{"formula": "Na4LiI5", "sg": "Immm", "xc": "GW (G0W0@r2SCAN)", "calculated min. direct gap [eV]": 5.964}
{"formula": "CsKAuBi", "sg": "Ama2", "xc": "evGW0@PBEsol", "calculated min. direct gap [eV]": 1.611}
{"formula": "HfZr2TiO8", "sg": "Cmm2", "xc": "SCAN", "calculated min. direct gap [eV]": 3.133}
{"formula": "Li4Se3S", "sg": "P3m1", "case": "+5.4% shear strain between [0001] and [11-20]", "xc": "DD-r2SCANH", "calculated min. direct gap [eV]": 1.772}
{"formula": "Al5P2AsBi2", "sg": "C2", "xc": "PBE0", "calculated min. direct gap [eV]": 2.433}
{"formula": "InAl2P3", "sg": "Imm2", "case": "at 4 GPa", "xc": "DD-RSH-CAM", "calculated min. direct gap [eV]": 2.322}
{"formula": "BaSr2CaSe4", "sg": "Cmmm", "case": "-1.5% biaxial strain in the (010) plane", "xc": "DFT (r2SCAN)", "calculated min. direct gap [eV]": 2.414}
{"formula": "antiperovskite Sr3NSb", "sg": "Pm-3m", "case": "-1% biaxial strain in the (001) plane", "xc": "DFT-PBEsol", "remark": "doubtful: the gap is so narrow that the bands may be crossed or inverted", "calculated min. direct gap [eV]": 0.094, "measured": "Sr3NSb (Pm-3m): optical gap 1.15 eV (at an unstated temperature, by diffuse reflectance, on a powder)"}
{"formula": "CdZn3SSe3", "sg": "Cm", "xc": "r2SCAN50+SOC", "calculated min. direct gap [eV]": 4.652}
{"formula": "Ga4P2AsSb", "sg": "P-42m", "case": "on the lattice of In4P2AsSb", "xc": "M08-HX", "calculated min. direct gap [eV]": 2.215}
{"formula": "InScGaAl2N5", "sg": "Cm", "xc": "evGW@r2SCAN", "calculated min. direct gap [eV]": 3.630}
{"formula": "Mg4SnSiO8", "sg": "I-4", "xc": "ωB97X", "calculated min. direct gap [eV]": 9.709}
{"formula": "AcAgOSe", "sg": "P4/nmm", "xc": "HISS", "calculated min. direct gap [eV]": 2.397}
{"formula": "MgLaCuP2", "sg": "P3m1", "case": "on the lattice of MgYCuP2", "xc": "DFT (r2SCAN)", "calculated min. direct gap [eV]": 1.298}
{"formula": "Li4HF3", "sg": "Pm-3m", "case": "+1.5% shear strain between [110] and [001]", "xc": "TM", "calculated min. direct gap [eV]": 7.260}
{"formula": "Cd3In2GaP3Se3", "sg": "Cm", "case": "+1.6% biaxial strain in the (010) plane", "xc": "DD-r2SCANH", "calculated min. direct gap [eV]": 1.416}
{"formula": "CdSnGeZnS4", "sg": "Pm", "xc": "GW (G0W0@r2SCAN)", "remark": "doubtful: differences from other cells or methods may come from unequal k-meshes, smearings or other settings", "calculated min. direct gap [eV]": 1.754}
{"formula": "BiSbSe2Te", "sg": "P21/m", "case": "at 1 GPa", "xc": "r2SCAN+rVV10", "calculated min. direct gap [eV]": 0.653, "measured": "BiSbSe2Te (tetradymite solid solution, R-3m) at ambient pressure: band gap 0.3 eV (77 K, scanning tunneling spectroscopy)"}
{"formula": "CdHg3Zn4Se8", "sg": "P3m1", "case": "on the lattice of CdHg3Zn4S8", "xc": "DFT (r2SCAN)", "calculated min. direct gap [eV]": 0.420}
{"formula": "MgWS4", "sg": "C2/c", "xc": "HSE12", "calculated min. direct gap [eV]": 1.656}
{"formula": "W3MoS2Se6", "sg": "P3m1", "case": "+0.75% biaxial strain in the (0001) plane", "xc": "HISS", "calculated min. direct gap [eV]": 0.949}
{"formula": "Fr2CdTe2", "sg": "Ibam", "xc": "DFT (r2SCAN)", "calculated min. direct gap [eV]": 2.152}
{"formula": "CuCNS", "sg": "P63mc", "case": "+1% biaxial strain in the (10-10) plane", "xc": "SCAN0", "calculated min. direct gap [eV]": 4.500, "measured": "CuCNS (rhombohedral beta-CuCNS, R3m): smallest direct gap 3.84 eV (film, UV-vis absorption)"}
{"formula": "yavapaiite-type BaZrP2O8", "xc": "r2SCAN+D3(BJ)", "calculated min. direct gap [eV]": 5.026}
{"formula": "barium aluminum tantalate", "sg": "Fm-3m", "case": "+1.5% uniaxial strain along [001], other dimensions held", "xc": "hybrid DFT (HSE06)", "calculated min. direct gap [eV]": 4.712}
{"formula": "KHBr2", "sg": "C2/c", "xc": "rMGGAC", "calculated min. direct gap [eV]": 6.212}
{"formula": "Mg4Sb2O", "sg": "I4/mmm", "case": "on the lattice of Mg4Bi2O", "xc": "DFT (LDA)", "remark": "doubtful: the gap is so narrow that the bands may be crossed or inverted", "calculated min. direct gap [eV]": 0.751}
{"formula": "beta-gallium selenide", "xc": "PBE0", "calculated min. direct gap [eV]": 2.472, "measured": "smallest direct gap 1.97 eV (powder, diffuse reflectance)"}
{"formula": "mercurous bromide", "sg": "I4/mmm", "case": "on the lattice of HgCl", "xc": "HSE06+D3", "calculated min. direct gap [eV]": 3.479}
{"formula": "LiAg2AlF6", "sg": "Fm-3m", "xc": "HSE12s", "calculated min. direct gap [eV]": 5.324}
{"formula": "Ga4P3As", "sg": "Pmm2", "xc": "sX-LDA", "calculated min. direct gap [eV]": 1.765}
{"formula": "LuSnSbTe4", "sg": "R3m", "xc": "hybrid DFT (HSE06)", "calculated min. direct gap [eV]": 0.768, "hole effective mass (harmonic mean over directions) [mₑ]": 0.367}